When Ga2AlN3 (alloy, P63mc) is measured, the band gap is 4.09 eV (film, photoluminescence peak). When Ga2AlN3 (Cm) is calculated with DFT-PBE, the calculated widest gap near the Fermi level is 2.410 eV and the calculated gap between filled and empty levels is 2.410 eV.
We ran DFT-PBE on Zn substituting for Tl in cubic TlMg2Ba (Fm-3m, #225) (sublattice concentration 1/8) and found that its density of states within about 0.4 eV of the Fermi level is 0.412 states/eV per atom.